| Compound | Space group | System | Functional | Remark | Result | lab value |
|---|---|---|---|---|---|---|
| V6PdPt | P-4m2 | 2 + 2 superlattice | PBEsol | - | ΔEf -0.3 eV atom⁻¹ | - |
| TaMo3 | P4/mmm | - | r²SCAN | - | mean atomic volume 16 Å³ per atom | - |
| BaSrMg6Ag4 | Pmmm | 1/1 superlattice | r²SCAN | - | Ba–neighbour distance averaged over the 18 closest atoms 3.750 Å | - |
| LuCuSi | P63/mmc | - | optB88-vdW | - | density of states within about 0.4 eV of the Fermi energy 0.393 states/eV per atom | - |
| HfPdNiAl | F-43m | - | r²SCAN | - | mean atomic volume 15 Å³ per atom | - |
| rhombohedral Ni3C | - | - | PBEsol | doubtful: the average over energy may be far from the value at the Fermi level itself, and can even change the other way | density of states within about 0.4 eV of the Fermi energy 0.616 states/eV per atom | - |
| CdPbAsP | P-4 | 2/2 superlattice | PET-MAD-S 1.6 (machine-learned potential) | - | mean atomic volume 28 Å³ per atom | - |
| TaNbNi3 | P21/m | 2 + 2 superlattice | MACE-MPA-0 (machine-learned potential) | - | ΔEf -0.2 eV atom⁻¹ | - |
| NbMoS4 | R3m | 2 + 2 superlattice | LDA | doubtful: it includes the strain energy of another functional's geometry | ΔEf -1.2 eV atom⁻¹ | - |
| CoAuCuIn | P42/mmc | - | r²SCAN | not the ground state; doubtful | mean atomic volume 15 Å³ per atom | - |
| ZrAuGa | P63/mmc | - | PET-OMAD-S (machine-learned potential) | - | polycrystalline shear modulus in the Voigt-Reuss-Hill approximation 55.64 GPa; isotropic Young's modulus in the Voigt–Reuss–Hill (VRH) scheme 145.6 GPa; elastic stiffness c11 244.3 GPa; elastic stiffness c12 100.5 GPa; elastic stiffness c13 96.26 GPa; elastic stiffness c33 130.2 GPa | - |
| MoTeSeF | P2/m | 1/1 superlattice | PET-MAD-S 1.6 (machine-learned potential) | doubtful: the cells may differ in a second way, such as a distortion that only some of them made, so their differences needn't come from the stated change | ΔEf -0.7 eV atom⁻¹ | - |
| LaSF | P4/nmm | - | BLYP | - | calculated Eg 1.5 eV | band gap 2.71 eV (powder, diffuse reflectance) |
| AgScS2 | I-42d | - | HSE12s | - | median of the optical transition energies 6.141 eV | - |
| MgTaPtAu | P4mm | 1 + 1 superlattice | TPSS | - | density of states within about 0.4 eV of the Fermi energy 0.551 states/eV per atom | - |
| Fe3Co3Pt2 | P21/m | 2/2 superlattice | PBEsol | - | ΔEf 0.0 eV atom⁻¹ | - |